C2H10CeCl3O3 (P-1): calculated and measured properties

Volume. Calculations give 11.63 Å³/atom with r2SCAN+rVV10. Experiment gives 12.31 Å³/atom (150 K, diffraction) and 12.06 Å³/atom (150 K, diffraction).